Formula; Space group; System; Method; Remark; Result; experiment
KLaTe2; R-3m, No. 166; uniaxially strained by -3% along [1-100]; PBE0@PBE; -; computed lowest direct bandgap 3.337 eV; -
breithauptite (nickel antimonide); -; (0001) biaxial strain, ε = -1%; PET-MAD-S 1.6 (machine-learned potential); -; lowest zone-center optical phonon frequency (negative if imaginary) 137.7 cm-1; -
N2TaV; P-6, No. 174; -; PET-OMat-S (machine-learned potential); -; heat of formation -1.1 eV/atom; -
Fe2PdPt; P4/mmm, No. 123; (100) biaxial strain, ε = -1%; DFT (PBEsol); -; "unit cell dimension c 3.657 angstrom; crystal density 13.03 g cm⁻³; average nearest-neighbor distance ⟨dNN⟩ 2.621 angstrom; shortest Pt–neighbor distance in the first coordination shell 2.621 angstrom; longest Pt–X distance (X = first-shell neighbor) 2.684 angstrom; strain component in the direction normal to (100) 1.140 %"; -
BaGe (barium monogermanide); P63/mmc, No. 194; initial structure: wurtzite; DFT-LDA; -; cell volume per atom 44 A^3/atom; BaGe (Cmcm): volume 32.45 Å³/atom (diffraction)
Mo3ReS8; Imm2; +3.6% shear strain between [001] and [010]; PBE+D3(BJ); -; "electronic density of states near the Fermi level (within about 0.4 eV) 0.241 states/eV per atom; E_strain 1.469 meV/atom; stress in shear 0.730 GPa"; -
SrMoO3 (strontium molybdate(IV)); Pm-3m, No. 221; P = 20 GPa; PBE+SOC; -; cell volume per atom 12 A^3/atom; -
Co6PtNi; P-6m2; -; DFT (PBEsol); doubtful: the cell isn't fully relaxed; "electronic density of states near the Fermi level (within about 0.2 eV) 0.697 states/eV per atom; spin polarization near EF -53.26 %; largest single-site spin moment (m_max) 1.689 μ_B"; -
Hf3N8Si3; Imm2, No. 44; -; HSE06@PBE; -; computed Eg 2.5 eV; -
AgAl; R-3m, No. 166; uniaxially strained by -3% along [1-100]; MACE-MPA-0 (machine-learned potential); -; cell volume per atom 17 A^3/atom; -
HfZr2TiN4; P2/m; -; r2SCAN meta-GGA; doubtful: it includes the strain energy of another functional's geometry; energy relative to the ordered Cmmm structure -16.76 meV/atom; -
Hg3STe2; P3m1, No. 156; -; DFT (PBEsol); -; "crystal density 7.823 g cm⁻³; average nearest-neighbor distance ⟨dNN⟩ 2.685 angstrom; unit-cell parameter a 4.463 angstrom; average distance from the Hg site to its 4 nearest neighbors 2.738 angstrom"; -
ordered Zn0.25Cd0.75Se; P-43m, No. 215; -; DFT (PBEsol); -; computed lowest direct bandgap 0.498 eV; -
ordered In0.5Ga0.25Al0.25P0.5As0.5; P1, No. 1; -; DFT (PBE); -; cell volume per atom 25 A^3/atom; -
FeGeTa; P-62m, No. 189; -; DFT (PBEsol); -; cell volume per atom 14 A^3/atom; -
CoFeNi2; R-3m, No. 166; -; AM05; -; "electronic density of states near the Fermi level (within about 0.2 eV) 1.055 states/eV per atom; Fermi velocity averaged over the Fermi surface 3.020 10⁵ m/s; spin polarization near EF -64.26 %; largest single-site spin moment (m_max) 2.370 μ_B"; -
cubic strontium titanate; Pm-3m, No. 221; (001) biaxial strain, ε = +1.5%; PET-MAD-S 1.6 (machine-learned potential); -; "E_strain 5.862 meV/atom; mean in-plane stress σ∥ (positive = tensile) 5.128 GPa"; -
AlCo3Hf2; P63/mmc, No. 194; -; DFT (PBE); -; cell volume per atom 14 A^3/atom; -
AgF4Sc; P4/mmm, No. 123; P = 16 GPa; PET-OMat-S (machine-learned potential); -; cell volume per atom 15 A^3/atom; -
SrPbTi2O6; Pmm2; -; MACE-MPA-0 (machine-learned potential); -; lowest zone-center optical phonon frequency (negative if imaginary) 70.27 cm-1; -
gamma-titanium monohydride; P42/mmc, No. 131; -; PET-MAD-S 1.6 (machine-learned potential); -; cell volume per atom 10 A^3/atom; -
Ru2GeSi; P21; +0.75% uniaxial strain along [010]; optB86b-vdW; doubtful: the gap is so narrow that the bands may be crossed or inverted; computed lowest direct bandgap 0.273 eV; unstrained RuSi0.5Ge0.5 (alloy, P213): band gap 0.2 eV (electrical transport)
ZrFe6Ge6; P6/mmm; -; DFT (PBE); -; "crystal density 7.958 g cm⁻³; average nearest-neighbor distance ⟨dNN⟩ 2.524 angstrom; unit-cell parameter a 5.064 angstrom; unit cell dimension c 8.098 angstrom; average distance from the Zr site to its 20 nearest neighbors 3.097 angstrom"; a = 5.065, c = 8.057 Å (powder X-ray diffraction)
Mg5ZnO6; P31m; at 10 GPa; optB88-vdW; -; cell volume per atom 11 A^3/atom; -
BaCl4Ge; P4/nmm, No. 129; -; rev-vdW-DF2; doubtful; harmonic mean of the directional hole effective masses 6.845 m0; -
ordered Sn0.5Si0.5O2; Pmn21, No. 31; +1.5% biaxial strain parallel to (100), zero out-of-plane strain; HSE06@PBE; -; computed lowest direct bandgap 3.529 eV; -
ordered InTe0.5Se0.25S0.25; -; 2D sheet, uniaxial strain of -1.5% parallel to the shortest primitive vector; DFT-LDA; doubtful; electron affinity 4.6 eV; -
BGa2N4Sc; Pm, No. 6; -; r2SCAN0; -; computed lowest direct bandgap 4.642 eV; -
Al2NP; P3m1, No. 156; -; r2SCAN+rVV10; -; cell volume per atom 15 A^3/atom; -
CdPbSSe; R3m, No. 160; -; r2SCAN meta-GGA; -; computed lowest direct bandgap 1.278 eV; -
CdMgTe3Zn; P3m1, No. 156; (0001) biaxial strain, ε = +1%; r2SCAN meta-GGA; -; "lowest zone-center optical phonon frequency (negative if imaginary) 29.73 cm-1; mean electronic dielectric constant ε∞ 6.680; static refractive index n(0) averaged over directions 2.585"; -
Zr2MoRu3Si3; Amm2; -; r2SCAN meta-GGA; -; cell volume per atom 15 A^3/atom; -